| Formula | Space group | System | Functional | Remark | Result | observed |
|---|---|---|---|---|---|---|
| ilmenite-type ZnTiO3 | R-3, rhombohedral | point defect Mg_{Ti}, site fraction 1/8 | PBE0 | - | calculated maximum bandgap in the neighbourhood of the Fermi energy 4.069 eV; calculated energy gap between occupied and unoccupied states 0.000 eV; net spin magnetization integrated over the cell 2 μB; largest on-site spin moment 0.323 μB | undoped ZnTiO3 (R-3): band gap = 3.1 eV |
| Th3P4-type Th3As4 | - | point defect Bi_{As}, 12.5% Bi doping | DFT-r2SCAN | - | calculated maximum bandgap in the neighbourhood of the Fermi energy 0.387 eV; calculated energy gap between occupied and unoccupied states 0.387 eV | undoped Th3As4 (I-43d): band gap = 0.43 eV (experimental value quoted from the Gmelin handbook) |
| SrPO3F | P21/c, monoclinic | - | DFT-r2SCAN | - | calculated maximum bandgap in the neighbourhood of the Fermi energy 6.316 eV; calculated energy gap between occupied and unoccupied states 6.316 eV | - |
| orthorhombic perovskite KNbO3 | - | point defect Ta_{Nb}, site fraction 1/8 | DFT-HSE06 | - | calculated maximum bandgap in the neighbourhood of the Fermi energy 3.592 eV; calculated energy gap between occupied and unoccupied states 3.592 eV | - |
| ordered In0.4Al0.6N | R3m, rhombohedral | - | DFT (LDA) | - | calculated maximum bandgap in the neighbourhood of the Fermi energy 1.176 eV; calculated energy gap between occupied and unoccupied states 1.176 eV | - |
| Ag2HfCl6 | - | atomically thin sheet | HISS | - | calculated maximum bandgap in the neighbourhood of the Fermi energy 4.855 eV; calculated energy gap between occupied and unoccupied states 4.855 eV | - |
| GeSi11 | R3 | Sn substituting for Ge, 1 in 4 | GW (G0W0 from r²SCAN) | - | calculated maximum bandgap in the neighbourhood of the Fermi energy 0.878 eV; calculated energy gap between occupied and unoccupied states 0.878 eV | - |
| Ba2Ag2S2Se | P-1 | I substituting for S, 1 in 10 | DFT-HSE06 | - | calculated maximum bandgap in the neighbourhood of the Fermi energy 1.707 eV; calculated energy gap between occupied and unoccupied states 0.000 eV | - |
| Sn4Ge4SSe7 | Pm, monoclinic | neutral point defect V_{Sn} (site 2 of 3), supercell size: 32 atoms | DFT-r2SCAN | - | calculated maximum bandgap in the neighbourhood of the Fermi energy 0.277 eV; calculated energy gap between occupied and unoccupied states 0.277 eV | - |
| Tl2MoO4 | C2, monoclinic | point defect W_{Mo}, site fraction 1/4 | WC | - | calculated maximum bandgap in the neighbourhood of the Fermi energy 3.126 eV; calculated energy gap between occupied and unoccupied states 3.126 eV | - |
| AgC4N3 | Ima2 | - | DD-r²SCANH | - | calculated maximum bandgap in the neighbourhood of the Fermi energy 6.016 eV; calculated energy gap between occupied and unoccupied states 6.016 eV | - |
| AlHfNbO6 | P42nm | - | RS-DDH | - | calculated maximum bandgap in the neighbourhood of the Fermi energy 4.545 eV; calculated energy gap between occupied and unoccupied states 4.545 eV | - |
| HgCoC4N4S4 | C2, monoclinic | neutral point defect H_{i}, supercell size: 28 atoms | PBEsol+U | doubtful | calculated maximum bandgap in the neighbourhood of the Fermi energy 1.041 eV | - |
| Cd4SSe2Te | Amm2, orthorhombic | neutral point defect Te_{i}, supercell size: 32 atoms | DFT-HSE06 | - | calculated maximum bandgap in the neighbourhood of the Fermi energy 0.531 eV; calculated energy gap between occupied and unoccupied states 0.531 eV | - |
| WN2 | Fd-3m, cubic | - | DFT-r2SCAN | - | calculated maximum bandgap in the neighbourhood of the Fermi energy 0.962 eV; calculated energy gap between occupied and unoccupied states 0.962 eV | - |
| InGaF6 | P-31c | neutral In vacancy, 48-atom cell | DFT-r2SCAN | - | calculated maximum bandgap in the neighbourhood of the Fermi energy 3.437 eV; calculated energy gap between occupied and unoccupied states 1.726 eV | - |